1. W2Mo2Se7Te (space group P3m1): GFN1-xTB (tight binding) CBM effective mass 0.77 mₑ
2. ordered Al$_{0.5}$In$_{0.5}$ (space group Pm$\bar{3}$m): r2SCAN mean density of states in a window of roughly ±0.2 eV centred on E$_F$ 0.435 states/eV per atom, average electron speed at the Fermi level 15.33 10⁵ m/s
3. CdMnS$_2$ (space group C2/m), (001) plane strained biaxially by +3%, remaining dimensions unchanged: LDA highest spin moment of any atom 4.600 μ_B
4. RbCSeF$_3$ (space group P2$_1$/c): PBEsol mass density 2.962 g cm⁻³, average nearest-neighbor distance ⟨d$_{NN}$⟩ 1.728 Å, unit cell dimension a 5.850 Å, c lattice constant 9.690 Å, interaxial angle β in the conventional cell 104.2 degrees, mean first-shell distance at the Se site 1.909 Å
5. ordered In$_{0.75}$Ga$_{0.25}$As$_{0.75}$P$_{0.25}$ (space group Amm2): MACE-MPA-0 (machine-learned potential) polycrystalline shear modulus in the Voigt-Reuss-Hill approximation 24.23 GPa, Hill-averaged Young's modulus 63.82 GPa, ν$_{VRH}$ 0.317, empirical-model Hv 3.658 GPa, longitudinal sound speed in the polycrystalline material 4.226 km s⁻¹, polycrystalline transverse sound velocity 2.187 km s⁻¹
6. B20 iron monosilicide, (111) biaxial strain, ε = -1%: PBE strain energy 3.459 meV atom⁻¹, direction-averaged in-plane stress σ$_{ip}$ (positive for tension) -4.981 GPa
7. ordered In$_{0.5}$Ga$_{0.5}$P$_{0.5}$As$_{0.5}$ (space group R3m), (0001) biaxial strain, ε = +1%: PET-OMat-S (machine-learned potential) average volume per atom 25.6 Å3/atom
8. B2 nickel monoaluminide: EAM (force field) polycrystalline shear modulus in the Voigt-Reuss-Hill approximation 67.58 GPa, Hill-averaged Young's modulus 177.9 GPa, C$_{11}$ 198.4 GPa, C$_{12}$ 143.1 GPa, C$_{44}$ 121.1 GPa; vs experiment: shear modulus = 71.5 GPa (polycrystal, 295 K), Young's modulus = 188 GPa, C11 = 211.5 GPa (B2), C12 = 143.2 GPa (B2), C44 = 112 GPa (B2, single crystal, 298 K)
9. ordered InP$_{0.25}$As$_{0.25}$Sb$_{0.5}$ (space group I$\bar{4}$): LDA C$_{44}$ 33.94 GPa, ν$_{VRH}$ 0.298, empirical-model Hv 3.848 GPa, longitudinal sound speed in the polycrystalline material 3.958 km s⁻¹, polycrystalline transverse sound velocity 2.122 km s⁻¹, Debye temperature from elastic constants 227.9 K
10. CdSnBr$_6$, 2D sheet: LDA+U ionization potential 7.21 eV
11. antifluorite dimagnesium plumbide: WC+SOC mean density of states in a window of roughly ±0.2 eV centred on E$_F$ 0.148 states/eV per atom
12. Hg3ZnS2Se2 (space group Cm): LDA (remark: without LO-TO splitting) highest optical phonon frequency at Γ 297 cm⁻¹
13. wurtzite gallium monoarsenide (space group P6$_3$mc): PBE incompressibility 60 GPa; vs experiment: GaAs (cubic, F-43m): bulk modulus = 75 GPa
14. YInGa$_2$Al$_2$As$_6$ (space group Cm): HSE06@PBE calculated electronic band gap 1.30 eV
15. Ni2Ge (space group P63/mmc), at 15 GPa: r2SCAN unit cell dimension a 3.905 Å, c lattice constant 4.900 Å, mass density 9.751 g cm⁻³, average nearest-neighbor distance ⟨d$_{NN}$⟩ 2.320 Å, minimum first-shell distance around Ni 2.255 Å, distance from nickel to the furthest atom in its first coordination sphere 2.566 Å; vs experiment: Ni2Ge (NiAs type, P63/mmc) at ambient pressure: a = 3.95, c = 5.04 Å (composition may deviate from nominal)
16. BN (space group P-6m2), started as P-6m2: LDA C$_{33}$ 30.07 GPa, C$_{44}$ 5.81 GPa, ν$_{VRH}$ 0.218; vs experiment: BN (cubic, F-43m): Poisson's ratio = 0.15
17. Ta$_2$Mo$_3$Co$_3$ (space group Amm2), 6 GPa: EAM (force field) average volume per atom 14.2 Å3/atom
18. In$_2$NAs (space group Pmn2$_1$), (001) biaxial strain, ε = +3.6%: MACE-MPA-0 (machine-learned potential) strain energy 21.07 meV atom⁻¹, direction-averaged in-plane stress σ$_{ip}$ (positive for tension) 4.135 GPa
19. IrNi$_3$Si$_4$ (space group Pm), (100) biaxial strain, ε = +1%: PBE distance from iridium to the furthest atom in its first coordination sphere 2.854 Å, relative change in the (100) interplanar spacing -0.984 %
20. NbOTe (space group Cmmm): MACE-MPA-0 (machine-learned potential) average volume per atom 18.9 Å3/atom
21. RbSr$_3$AsSe$_2$ (space group P4/mmm): vdW-DF-cx C$_{33}$ 102.4 GPa, C$_{44}$ 11.30 GPa, ν$_{VRH}$ 0.274, longitudinal sound speed in the polycrystalline material 3.899 km s⁻¹, polycrystalline transverse sound velocity 2.176 km s⁻¹, Debye temperature from elastic constants 218.6 K
22. ordered Mg$_{0.75}$Zn$_{0.25}$Se (space group R$\bar{3}$m): PBEsol average volume per atom 19.8 Å3/atom
23. NbWMo2Se8 (space group Pmm2), +3% biaxial strain in the (010) plane: rev-vdW-DF2 average volume per atom 22.4 Å3/atom
24. TiIrCo2 (space group P4/mmm): PBEsol mean density of states in a window of roughly ±0.2 eV centred on E$_F$ 1.067 states/eV per atom, average electron speed at the Fermi level 3.090 10⁵ m/s